{"compound": "Ni₆CuIn₂Au₃", "space_group": "Pmm2, orthorhombic", "method": "PET-OMat-S (machine-learned potential)", "volume per atom [Å³ per atom]": 16.1}
{"compound": "cesium scandium molybdate", "space_group": "P3̄m1, trigonal", "method": "RPBE", "volume per atom [Å³ per atom]": 22.2}
{"compound": "SnSi2GeO8", "space_group": "P-1", "method": "PBEsol", "volume per atom [Å³ per atom]": 9.2}
{"compound": "Ag5PS4Cl2", "space_group": "Amm2", "method": "PBE", "volume per atom [Å³ per atom]": 22.1, "expt.": "volume 21.53 Å³/atom (diffraction)"}
{"compound": "InGa₃Al₂As₆", "space_group": "Cm, monoclinic", "method": "SevenNet-0 (machine-learned potential)", "volume per atom [Å³ per atom]": 24.6}
{"compound": "orthorhombic magnesium germanium nitride", "method": "SevenNet-0 (machine-learned potential)", "volume per atom [Å³ per atom]": 12.1}
{"compound": "hcp Au", "space_group": "P63/mmc", "method": "PBE", "volume per atom [Å³ per atom]": 18.2, "expt.": "volume 17.77 Å³/atom (diffraction)"}
{"compound": "B20 chromium monosilicide", "method": "PET-OMat-S (machine-learned potential)", "volume per atom [Å³ per atom]": 12.1, "expt.": "volume 12.33 Å³/atom (diffraction)"}
{"compound": "In₂Al₅Ga₃Sb₁₀", "space_group": "Pm, monoclinic", "method": "PET-OMat-S (machine-learned potential)", "volume per atom [Å³ per atom]": 31.4}
{"compound": "InGa₃N₂As₂", "space_group": "Pm, monoclinic", "method": "SevenNet-l3i5 (machine-learned potential)", "volume per atom [Å³ per atom]": 18.2}
{"compound": "Cu4Mn2SnPtS8", "space_group": "Amm2", "method": "PBEsol", "volume per atom [Å³ per atom]": 18.5}
{"compound": "ordered Si₀.₅Ge₀.₅O₂", "space_group": "I4₁md, tetragonal", "method": "r2SCAN", "volume per atom [Å³ per atom]": 8.6}
{"compound": "Na₃AgGe₂S₆", "space_group": "P1, triclinic", "method": "MACE-MPA-0 (machine-learned potential)", "volume per atom [Å³ per atom]": 25.0}
{"compound": "RuNiSnSi", "space_group": "Pmn2₁, orthorhombic", "method": "PBE", "volume per atom [Å³ per atom]": 16.0}
{"compound": "ThGeTe", "space_group": "I4/mmm", "method": "r2SCAN", "volume per atom [Å³ per atom]": 27.4}
{"compound": "α-Sn", "space_group": "Fd-3m", "method": "PBE", "volume per atom [Å³ per atom]": 37.2, "expt.": "volume 34.19 Å³/atom (diffraction)"}